At the r²SCAN+SOC level, neutral antisite Li on the Hg sublattice in Hg₃Li (space group P6₃/mmc, #194) (24-atom simulation cell) shows a D(E) averaged from about 0.4 eV below to about 0.4 eV above EF of 0.302 states/eV per atom.
According to DFT-PBE, a (110)-oriented B1 PbS surface (t_film = 10.6 Å) has an E_surf of 0.46 J/m^2.
According to PET-OMAD-S (machine-learned potential), a (110)-oriented Ta₂CuAl surface (space group Pmmm, #47) (t_film = 6.9 Å) has an E_surf of 2.15 J/m^2.
According to DFT (LDA), the (11-20) surface of Ge3C (space group P3m1) (5.3 Å film) has a workfunction of 5.04 eV.
At the DFT-PBE level, a neutral Si vacancy defect (site 4 of 6) in HfZrTi₂Si₈ (space group Amm2, #38) (36-atom host supercell, chemical potentials taken from the elemental phases) (remark: doubtful: it includes the strain energy of another functional's geometry) shows a formation energy E_f of 1.47 eV.
According to TPSS, a neutral Y vacancy in Be2YN2Br (space group P-6m2) (24-atom cell, from the pure elements) (remark: doubtful: it includes the strain energy of another functional's geometry) has a formation energy E_f of 4.38 eV.
According to HSE06@PBE, ordered Mg₀.₅Zn₀.₅F₂ (space group Cmmm, #65) has a calculated direct gap Eg,dir of 7.788 eV.
At the DFT-PBEsol level, neutral antisite Sn on the Ge sublattice in ordered Sn₀.₅Ge₀.₅O₂ (space group Pmn2₁, #31) (24-atom host supercell, chemical potentials taken from the elemental phases) shows a formation energy E_f of 0.11 eV.
According to DFT-r2SCAN, a substitutional Y impurity at the Gd site (site 2 of 2) in cubic Gd₂O₃ (substituted fraction x = 1/16) has a total magnetic moment per cell of 105 Bohr magnetons and a highest spin moment of any atom of 6.853 Bohr magnetons.
At the HSE06@PBE level, a (001) film of AgCl (about 11 Å thick) shows a calculated direct gap Eg,dir of 3.767 eV.
According to DFT-PBEsol, a substitutional Ge impurity at the Si site in TiSi (space group Cmmm, #65) (6.25% Ge doping, +1.2% biaxial strain in the (100) plane) has a lattice parameter along the a axis of 3.582 Å, a unit-cell edge length b of 4.176 Å, a c-axis length of 3.831 Å, a ⟨dNN⟩ (dopant site, 12-fold coordination) of 2.764 Å and a volumetric strain based on volume per atom of 0.297 %.
At the DFT-PBEsol level, a (010)-oriented CdHgZnTe₃ surface (space group Imm2, #44) (t_film = 9.0 Å) shows an E_surf of 0.25 J/m^2.
According to PET-OMat-S (machine-learned potential), a neutral Al vacancy defect (site 1 of 4) in WPt₆Al₆ (space group Cm, #8) (26-atom host supercell, chemical potentials taken from the elemental phases) has a formation energy E_f of 1.84 eV.
According to DFT-PBE, ordered AlP₀.₅As₀.₅ (space group Cm, #8) has a lattice parameter along the a axis of 6.884 Å, a unit-cell edge length b of 11.93 Å, a c-axis length of 6.882 Å, a density ρ of 2.989 g/cm3, an average distance from each atom to its closest neighbor of 2.411 Å and a β (conventional cell) of 109.4 deg.
According to PET-MAD-S 1.6 (machine-learned potential), Cd₃SSeTe (space group Imm2, #44) has an enthalpy of formation of -0.70 eV per atom.
According to HSEsol, a (11-20)-oriented ordered MgS₀.₅Se₀.₅ surface (space group P3m1, #156) (t_film = 10.3 Å) has a calculated E_gap of 3.82 eV.
At the r²SCAN+rVV10 level, an isolated sheet of Sn₂GeZnO₄ (space group Pm, #6) (2 ML) (remark: doubtful) shows an electron affinity χ of 2.68 eV.
According to DFT (LDA), TaMoSe2Te2 (space group P-6m2) (remark: doubtful) has a D(E) averaged from about 0.4 eV below to about 0.4 eV above EF of 0.518 states/eV per atom.
According to DFT-PBEsol, a (010)-oriented AlBN₂ surface (space group Pmc2₁, #26) (t_film = 15.1 Å) has an electron affinity χ of 3.13 eV.
According to vdW-DF-C09, a sheet of NbSe2 (space group P63/mmc) (3 layers) has a calculated E_gap of 0.00 eV. Measurements on bulk NbSe2 (P63/mmc) find a band gap of 0 eV (a metal, no gap).
According to DFT-PBEsol, mixed-valence perovskite CsAuI₃ has a density ρ of 5.937 g/cm3, an average distance from each atom to its closest neighbor of 2.959 Å, a lattice parameter along the a axis of 8.162 Å, a c-axis length of 11.93 Å and a mean I NN distance of 2.678 Å. Experiment gives it a = 8.285, c = 12.085 Å (tetragonal distorted perovskite, single crystal, 298 K, single-crystal X-ray diffraction).
According to DFT (LDA), a (110)-oriented antifluorite Na₂Se surface (t_film = 9.7 Å) has an E_surf of 0.45 J/m^2.
At the DFT-HSE06 level, AlIn2GaAs3P (space group Cm) (remark: doubtful: it includes the strain energy of another functional's geometry) shows a ΔH_mix relative to AlIn₂GaAs₄ (P-42m) and AlIn₂GaP₄ (P-42m) of 4.666 meV atom⁻¹.
At the rev-vdW-DF2 level, a neutral W vacancy defect in tungstenite (WS₂) (space group P6₃/mmc, #194) (24-atom simulation cell) shows a mean outward relaxation of the nearest neighbours around the defect of 0.007 Å and a largest displacement of a host atom of 0.079 Å.
At the DFT-PBEsol level, a substitutional Cd impurity at the Al site in In₂GaAlN₄ (space group P3m1, #156) (substituted fraction x = 1/4) shows a lattice parameter along the a axis of 3.360 Å, a c-axis length of 11.02 Å, a ⟨dNN⟩ (dopant site, 4-fold coordination) of 2.220 Å and a volumetric strain based on volume per atom of 2.403 %.
According to DFT (LDA), a (110)-oriented alpha-CuInSe₂ surface (t_film = 4.1 Å) has a VBM depth below vacuum of 5.62 eV. When CuInSe2 (I-42d) is measured, the ionisation energy is 5.65 eV (single crystal, (011) face, photoelectron spectroscopy).
According to PW91, a (11-20)-oriented ordered GaP₀.₅Sb₀.₅ surface (space group P3m1, #156) (t_film = 6.2 Å) has a VBM depth below vacuum of 5.07 eV.
According to WC, a (001)-oriented C54-TiSi₂ surface (t_film = 4.3 Å) has a workfunction of 3.97 eV. Experiment gives TiSi2 (Fddd) a work function of 3.95 eV.
According to r²SCAN+D3(BJ), a substitutional N impurity at the O site in ZrO₂ (space group P-3m1, #164) (with 16.7% nitrogen) has a lattice parameter along the a axis of 3.291 Å, a c-axis length of 4.528 Å, a ⟨dNN⟩ (dopant site, 3-fold coordination) of 2.193 Å and a volumetric strain based on volume per atom of 0.670 %.
At the HSEsol level, a substitutional In impurity at the Sn site in Ba₂Sn (space group Pnma, #62) (substituted fraction x = 1/8) shows a calculated HOMO-LUMO gap of 0.091 eV, a total magnetic moment per cell of 1 Bohr magnetons and a highest spin moment of any atom of 0.130 Bohr magnetons.
According to DFT-PBEsol, ZrTi4N5 (space group Immm) has a V/N of 9.8 Å3/atom.
According to DFT-PBEsol, Sb substituting for Nb in NbH (space group I4/mmm) (1 in 16) has a D(E) averaged from about 0.4 eV below to about 0.4 eV above EF of 0.549 states/eV per atom.